DFT results

| Compound | Symmetry | System | Theory | Result | measured |
|---|---|---|---|---|---|
| β-TiAl2O5 | - | Hf at the Ti position (HfTi), substitution level 1/6 | DD-r2SCANH | calculated widest gap near the Fermi level 6.095 eV; calculated gap between filled and empty levels 6.095 eV | - |
| HgZn6S5Se2 | R3m | - | sX-LDA | calculated widest gap near the Fermi level 0.927 eV; calculated gap between filled and empty levels 0.927 eV | - |
| CuBC4N4 | P-43m | Ga substituting for B, 1 in 4 | DD-r2SCANH | calculated widest gap near the Fermi level 6.137 eV; calculated gap between filled and empty levels 6.137 eV | - |
| geikielite (MgTiO3) | R-3 | Te substituting for Ti, 1 in 8 | TPSSh | calculated widest gap near the Fermi level 2.599 eV; calculated gap between filled and empty levels 2.599 eV | undoped MgTiO3 (R-3): band gap 3.7 eV (298 K) |
| hexagonal Zn2CdS2Se | P63mc, hexagonal | - | hybrid DFT (HSE06) | calculated widest gap near the Fermi level 2.407 eV; calculated gap between filled and empty levels 2.407 eV | - |
| rhombohedral ordered Ga0.75Al0.25As | R3m, rhombohedral | - | DFT (r2SCAN) | calculated widest gap near the Fermi level 1.135 eV; calculated gap between filled and empty levels 1.135 eV | Ga0.75Al0.25As (alloy, F-43m): band gap 1.81 eV (film, 300 K, direct, reflectivity) |
| hexagonal MoSeTe | P63mc, hexagonal | neutral vacant Te site (VTe), 24 atoms per supercell | GW (G0W0 from r2SCAN) | calculated widest gap near the Fermi level 0.484 eV; calculated gap between filled and empty levels 0.484 eV | - |
| RbRuCl6 | R-3m | O substituting for Cl, 1 in 24 | DD-r2SCANH | calculated widest gap near the Fermi level 1.457 eV; calculated gap between filled and empty levels 1.457 eV; net spin moment of the cell 3 μB; largest spin moment on one atom 2.057 μB | - |
| tetragonal Ag2BeGeS4 | I-4, tetragonal | Se at the S position (SeS), 12.5% Se doping | r2SCAN+D3(BJ) | calculated widest gap near the Fermi level 1.883 eV; calculated gap between filled and empty levels 1.883 eV | - |
| monoclinic Mg5CaSe6 | C2/m, monoclinic | neutral Se self-interstitial (Se_{i}), 36 atoms per supercell | GW (G0W0 from PBE) | calculated widest gap near the Fermi level 3.035 eV; calculated gap between filled and empty levels 3.035 eV | - |
| cubic IrNbBa2O6 | Fm-3m, cubic | Sr at the Ba position (SrBa), substitution level 1/8 | hybrid DFT (HSE06) | calculated widest gap near the Fermi level 2.963 eV; calculated gap between filled and empty levels 2.963 eV | - |
| orthorhombic CuLaBaS3 | Pnma, orthorhombic | - | hybrid DFT (HSE06) | calculated widest gap near the Fermi level 1.945 eV; calculated gap between filled and empty levels 1.945 eV | - |
| rhombohedral TaBa3NaO6 | R-3c, rhombohedral | Bi at the Ta position (BiTa), substitution level 1/4 | hybrid DFT (HSE06) | calculated widest gap near the Fermi level 4.101 eV; calculated gap between filled and empty levels 4.101 eV | - |
| monoclinic AgMgKS2 | P2/c, monoclinic | neutral O in an interstitial position (O_{i}), 40 atoms per supercell | TASK | calculated widest gap near the Fermi level 3.744 eV; calculated gap between filled and empty levels 3.744 eV | - |
| trigonal Pt2HfS3Se3 | P3m1, trigonal | - | HSEsol | calculated widest gap near the Fermi level 0.713 eV; calculated gap between filled and empty levels 0.713 eV | - |
| 4H-SiC | P63mc, hexagonal | - | mBJ | calculated widest gap near the Fermi level 3.176 eV; calculated gap between filled and empty levels 3.176 eV | band gap 3.2 eV (4H, scanning tunnelling spectroscopy) |